First-principles data

| Compound | Space group | System | expt. | Theory | Remark | Result |
|---|---|---|---|---|---|---|
| Cr1 Cu2 F7 Ni1 | #74 | - | - | PBE+U | - | magnetic moment per atom 0.09 μ_B/atom |
| Nb1 O4 Ru1 | #65 | - | - | DFT (PBE) | - | mean atomic volume 11.5 Å³/atom |
| wurtzite AlN | P63mc | +0.8% biaxial strain in the (10-10) plane | unstrained AlN (P63mc): volume = 10.43 Å³/atom (diffraction) | MEAM (force field) | - | mean atomic volume 10.5 Å³/atom |
| ZrCoP | F-43m | - | - | DFT (PBE) | without LO-TO splitting | highest-frequency Γ mode without LO–TO splitting 288 cm^-1 |
| As1 Li1 Se2 | #12 | initial space group C2/m | As1 Li1 Se2 (Cc): band gap = 1.11 eV (powder) | hybrid DFT (HSE06) | - | calculated min. direct gap 0.304 eV |
| B2 NiMn | #221 | at the lattice parameters of NiAl | - | PET-OMat-S (machine-learned potential) | - | incompressibility 410 GPa |
| Bi2 Ge1 Se2 Te2 | #166 | - | - | DFT (LDA) | - | formation enthalpy -0.10 eV atom⁻¹ |
| Ir1 Ni1 Si4 | #123 | - | - | DFT (PBEsol) | - | density 7.120 g/cm^3; mean NN distance 2.369 angstrom; unit cell dimension a 3.922 angstrom; c-axis lattice parameter 5.506 angstrom; average Ir-site bond length (8 nearest neighbors) 2.439 angstrom |
| Mo1 N2 Ru2 Ti1 | #99 | - | - | SCAN | - | N(E) within ~0.2 eV of E$_{F}$ 0.731 states/eV per atom |
| Au1 O4 Re1 | #88 | - | - | RPBE | - | calculated min. direct gap 1.601 eV |
| α-FeSO$_{4}$ | #63 | +1.2% strain applied along the [100] axis | unstrained FeSO4 (CrVO4 type, Cmcm): ordered moment = 4.1 μB (for Fe) | PBE+U | - | largest single-site spin moment (m$_{max}$) 3.617 μB |
| C1 Ge1 Ta2 | #115 | - | - | DFT (PBE) | - | mean atomic volume 19.0 Å³/atom |